{"formula": "pyrochlore Gd2Sn2O7", "xc": "HSE06 hybrid DFT", "theoretical least direct gap [eV]": 4.53, "measured": "band gap 4.9 eV (experimental value quoted from Pei et al.)"}
{"formula": "tetragonal KGaO2", "sg": "I-42d, No. 122", "xc": "HSE06 hybrid DFT", "theoretical band gap [eV]": 4.71}